Simulation summary

1. SrO2 (Pa-3): a learned potential, on a structure that the potential relaxed and DFT didn't volume of the MLFF-optimized structure without DFT optimization 15.76 Å³/atom, MLFF formation energy E_form of the MLFF-optimised structure without DFT re-optimisation -2.107 eV/atom, ΔE_MLIP vs. competing phases (MLIP-relaxed, not DFT-relaxed) 108 meV/atom [measured: SrO2 (I4/mmm): volume 13.76 Å³/atom (diffraction), formation enthalpy -154 kcal/mol (298 K)]